Calculated properties

When Sr3O2Se (space group P-3m1) is calculated with DFT-PBEsol, the volume is 20.6 Å³/atom. We ran DFT-PBEsol on AlInNSb (space group Cm) and found that its shortest distance from Al to its first shell of neighbours is 1.849 Å and its longest distance from Al to its first shell of neighbours is 1.909 Å. We ran DFT-PBE on HgPbCs2Br6 (space group P4/mmm) (at a pressure of 3 GPa) (remark: doubtful) and found that its density of states within about 0.2 eV of the Fermi level is 0.050 states/eV per atom. We ran DFT-PBEsol on SnGe (space group F-43m) and found that its lattice constant a is 6.109 Å, its density is 5.574 g/cm³, its mean distance to the nearest neighbour is 2.645 Å, its shortest distance from Ge to its first shell of neighbours is 2.645 Å and its longest distance from Ge to its first shell of neighbours is 2.645 Å. When InSc3N4 (space group Pmmm) is calculated with GW (G₀W₀@PBE), the calculated smallest direct gap is 1.549 eV. We ran PBEsol+U on HfZr2TiO8 (space group P2) (+2.25% shear strain between [010] and [001]) and found that its energy relative to the unstrained cell is 0.946 meV/atom and its shear stress is 0.994 GPa. We ran DFT (LDA) on Mn2Ca3O7 (space group Cmcm) (-3.6% (001) biaxial strain) and found that its largest spin moment on one atom is 2.726 μB. When Al2NiMn (space group P4/mmm) is calculated with DFT-PBE, the net magnetic moment is 0.28 μB/atom. As measured, Ni0.5Mn0.5Al (alloy, Pm-3m) has a saturation moment per atom of 0.385 μB (4 K, vibrating sample magnetometry).